Calculated properties

* CdO (space group P4_2/mnm, tetragonal), (001) surface, t_film = 5.4 Å: r2SCAN+rVV10 surface energy 1.26 J/m2; vs measured: CdO (Fm-3m): mean surface energy 0.5 J/m² (rough surface enthalpy from heat of dissolution of powder, heat of solution calorimetry)
* ordered Zr0.5Ti0.5Si2 (space group F222, orthorhombic), (110) surface, t_film = 8.6 Å: GGA-PBEsol (remark: doubtful: it includes the strain energy of another functional's geometry) surface energy 2.23 J/m2
* Pb2SSe (space group P3m1), (11-20) surface, 8.4 Å film: TPSS ionization energy 4.39 eV
* Al3BP4 (space group P-43m, cubic): GGA-PBE energy of mixing from AlP and BP in the F-43m structure 161.3 meV/atom
* HgTe (space group F-43m, cubic): SevenNet-0 (machine-learned potential) volume 37.0 Å³/atom; vs measured: volume 33.50 Å³/atom (diffraction)
* SnCdSSe (space group R3m, rhombohedral), freestanding sheet, 3-layer-thick film: HSE06@PBE calculated band gap 1.11 eV
* Sc3GaN4 (space group Pm-3m): PBE0 (remark: doubtful: it includes the strain energy of another functional's geometry) energy of mixing from ScN and GaN in the Fm-3m structure 64.64 meV/atom
* sillimanite (Al2SiO5): GGA-PBEsol lattice constant a 7.693 Å, lattice constant b 5.790 Å, lattice constant c 7.518 Å; vs measured: a = 7.675, b = 5.775, c = 7.486 Å (diffraction, on the paper's own axes)
* α-Fe, (001) surface, t_film = 5.6 Å: WC density of states within about 0.2 eV of the Fermi level 1.514 states/eV per atom, spin polarisation near the Fermi level -52.10 %, largest spin moment on one atom 2.860 μB
* clinocervantite (SbO2): GGA-PBE calculated band gap 2.35 eV; vs measured: SbO2 (phase not stated): optical gap 2.95 eV (UV spectroscopy)
* L10 MnGa (space group P4/mmm, tetragonal), neutral missing Mn atom, periodic cell with 32 atoms: GGA-PBEsol mean outward shift of the defect site's first shell of neighbours -0.019 Å, largest shift of a host atom 0.035 Å
* IrPd (space group P4/mmm, tetragonal): PW91 density of states within about 0.4 eV of the Fermi level 1.363 states/eV per atom, shear modulus (Hill average) 105.7 GPa, Young's modulus (Hill average) 278.6 GPa, energy of mixing from Pd and Ir in the Fm-3m structure 190.0 meV/atom, Poisson's ratio (Hill average) 0.318, longitudinal speed of sound in a polycrystal 4.855 km/s
* Ag (space group R-3m, rhombohedral), (0001) surface, t_film = 4.9 Å: rev-vdW-DF2 (remark: doubtful) density of states within about 0.2 eV of the Fermi level 0.299 states/eV per atom
* Ta5AuS (space group F-43m): rev-vdW-DF2 density of states within about 0.4 eV of the Fermi level 0.574 states/eV per atom
* ordered In0.5Al0.5As (space group P-3m1, trigonal), (10-10) surface, t_film = 13.3 Å: PBEsol+D3(BJ) (remark: doubtful: it includes the strain energy of another functional's geometry) surface energy 1.11 J/m2
* Lu2ScAlO6 (space group R3, rhombohedral): BLYP hole mass (harmonic mean over directions) 1.792 m_e
* BN, (110) slab, about 9 Å thick, with gallium in place of the outermost boron: LDA density of states within about 0.2 eV of the Fermi level 0.199 states/eV per atom
* NaLiTaNbS6 (space group R3, rhombohedral): GGA-PBE (remark: doubtful) static permittivity 50.9
* Cd4Se2STe (space group Amm2, orthorhombic): Stillinger-Weber (force field) bulk modulus 52 GPa
* B2 NiMn (space group Pm-3m), (110) surface, 6.1 Å film: MEAM (force field) surface energy 1.34 J/m2
* BaAg2SnS4 (space group I222, orthorhombic), (010) surface, t_film = 10.7 Å: r²SCAN ionization energy 5.60 eV
* InAlPSb (space group P3m1): GGA-PBEsol elastic constant C33 114.9 GPa, elastic constant C44 21.34 GPa
* 2H-TaS2 (space group P6_3/mmc, hexagonal), freestanding sheet, 2-layer-thick film: PBE+D3(BJ) density of states within about 0.2 eV of the Fermi level 0.741 states/eV per atom
* YScN2 (space group P4/mmm, tetragonal), (110) surface, t_film = 7.0 Å: LDA ionization energy 3.52 eV
* ordered Ta0.5Nb0.5N (space group P-6m2, hexagonal), (11-20) surface, t_film = 5.9 Å: GGA-PBE density of states within about 0.2 eV of the Fermi level 0.629 states/eV per atom
* CdZn4Se3Te2 (space group R3m), (11-20) surface, 6.2 Å film: optB88-vdW electron affinity 3.56 eV
* alpha-GeSe (space group Pnma), sheet, 2 layers: HSE electron affinity 3.35 eV; vs measured: GeSe (Pnma): electron affinity 4.27 eV (ionisation energy less the band gap)
* NbIrSi (space group Pnma), (001) surface, 14.5 Å film: GGA-PBEsol work function 4.37 eV
* RuIrBr6 (space group P-31m, trigonal), neutral native Ir interstitial, 24-atom simulation cell, with respect to the elemental phases: PBE+D3(BJ) defect formation energy 3.27 eV
* ordered Ge1.5Si1.5N4 (space group C2, monoclinic), neutral missing N atom (site 4 of 4), 28-atom simulation cell, with respect to the elemental phases: GGA-PBE defect formation energy 3.98 eV
* BiSbTe3 (space group P2/m, monoclinic), freestanding sheet, 2-layer-thick film: PBE+D3 electron affinity 4.36 eV
* Na5ClBr4 (space group I4/mmm): SevenNet-0 (machine-learned potential) volume 26.6 Å³/atom